First-principles data

Compound & Symmetry & Functional & Result & observed \\
\hline
Li$_{2}$BiAuSe$_{3}$ & Cc, monoclinic & r2SCAN+rVV10 & theoretical band gap 1.7 eV & - \\
yttrium fluoride & Cmcm, orthorhombic & r²SCAN & volume 12 Å³ per atom & YF3 (Pnma): volume = 11.95 Å³/atom (diffraction) \\
LiAg$_{2}$Sb & Cmcm, orthorhombic & r²SCAN & density 6.87 g/cm³; cohesive energy 2.67 eV/atom; states at Fermi level 0.313 per eV per atom & - \\
Ag2In & Cmcm & r²SCAN & formation energy 0.0 eV per atom & - \\
Bi4HgS2I2 & C2/m & HSE & theoretical least direct gap 1.48 eV & - \\
La3Ge3I2 & C2/m & r2SCAN+rVV10 & density 6.25 g/cm³; energy above competing phases 23 meV/atom; cohesive energy 4.69 eV/atom; states at Fermi level 0.27 per eV per atom & - \\
ZnAuPS$_{4}$ & I$\bar{4}$, tetragonal & r²SCAN & formation energy -0.4 eV per atom & - \\
HgSiSe$_{3}$ & C222$_{1}$, orthorhombic & r²SCAN & density 5.58 g/cm³; energy above competing phases 17 meV/atom; cohesive energy 2.95 eV/atom & - \\
Cs$_{2}$Sn$_{2}$O$_{3}$ & Pmmn, orthorhombic & LDA & formation energy -1.6 eV per atom & - \\
FeSi-type AuBe & - & isotropic Eliashberg theory in PBEsol & superconducting temperature by isotropic Eliashberg theory 3.2 K & superconducting temperature = 3.2 K (by electrical resistivity, on a polycrystal) \\
KBiHgSe$_{3}$ & Cmcm, orthorhombic & HSE & theoretical least direct gap 1.83 eV & - \\
ScTiH$_{4}$ & P4/mmm, tetragonal & r²SCAN & volume 8 Å³ per atom & - \\
Ba$_{6}$AlSi$_{5}$ & Amm2, orthorhombic & r²SCAN & density 4.19 g/cm³; energy above competing phases 14 meV/atom; cohesive energy 3.75 eV/atom; states at Fermi level 0.39 per eV per atom & - \\
cubic cesium antimonide & Fm$\bar{3}$m, cubic & r2SCAN+rVV10 & mean electron effective mass 0.50 electron masses & - \\
Li$_{4}$ScSeBr$_{5}$ & C2/m, monoclinic & r2SCAN, of the electrons alone, at long wavelengths & refractive index 1.997; birefringence 0.241 & - \\
rubidium perrhenate & P2$_{1}$/c, monoclinic & r²SCAN & formation energy -2.0 eV per atom & RbReO4 (I41/a): formation enthalpy = -256.9 kcal/mol (298 K) \\